- Zr$_{2}$TiS$_{3}$Se$_{3}$ (space group #146), +1% axial strain in the [11$\bar{2}$0] direction: rev-vdW-DF2 strain energy per atom 0.772 meV/atom, uniaxial stress (+ tensile, − compressive) 1.123 GPa
- CaIrO$_{3}$ (space group #182), at 4 GPa: HSE06 average volume per atom 13.1 Å^3/atom [measured: CaIrO3 (Cmcm) at ambient pressure: volume = 11.31 Å³/atom (205 K, diffraction)]
- gamma-SeO$_{2}$, -2% (001) biaxial strain: r2SCAN+D3(BJ) largest O–ligand distance in the first coordination shell 1.803 Å, perpendicular strain ε$_{⊥}$ along the (001) normal 2.418 %
- BaCa$_{2}$Zn$_{2}$MgCd (space group #160): PBEsol softest optical mode frequency at q = 0 (negative if unstable) 49.58 cm⁻¹